HSE06 run on rhombohedral Al2SrSb2O7 in R-3 finished: calculated min. direct gap = 4.77 eV
r2SCANh run on rhombohedral AlBiO3 finished: calculated min. direct gap = 4.21 eV, calculated band gap in the presence of spin-orbit coupling = 3.78 eV, mass per unit volume = 8.53 g/cm^3, energy above the convex hull of competing phases = 59 meV atom⁻¹ [observed: density = 8.201 g/cm³ (perovskite, from unit-cell volume)]
HSE06 run on rhombohedral Sc4Sr3O9 in R3 finished: calculated min. direct gap = 5.11 eV
HSE06 run on rhombohedral Sr2AsI in R-3m finished: calculated min. direct gap = 2.27 eV
r2SCAN+rVV10 run on tetragonal SnGa4Sb2Te in I-4 finished: calculated min. direct gap = 0.36 eV
HSE06 run on spinel MgSc2Se4 in Fd-3m finished: calculated min. direct gap = 2.03 eV [observed: optical gap = 2.3 eV (a weak edge, below a stronger one near 2.8 eV, at 295 K, from a Tauc plot of absorption, on a powder)]
HSE06 run on Bi7Ta3O18 in P1 finished: calculated min. direct gap = 3.88 eV, calculated band gap in the presence of spin-orbit coupling = 3.32 eV
HSE06 run on monoclinic La2MgTiO6 (lanthanum magnesium titanate) in P21/c finished: calculated min. direct gap = 4.94 eV, calculated band gap in the presence of spin-orbit coupling = 4.92 eV
r2SCAN+U+rVV10 run on orthorhombic CrFeMgO4 in Imma finished: calculated min. direct gap = 1.62 eV
HSE06 run on rhombohedral LiSbTeO6 in R3 finished: calculated min. direct gap = 3.23 eV
HSE06 run on CdSbP in I212121 finished: calculated min. direct gap = 1.46 eV
HSE06 run on trigonal V2Sc4O9 in P-3c1 finished: calculated min. direct gap = 2.95 eV, mass per unit volume = 4.24 g/cm^3, energy above the convex hull of competing phases = 48 meV atom⁻¹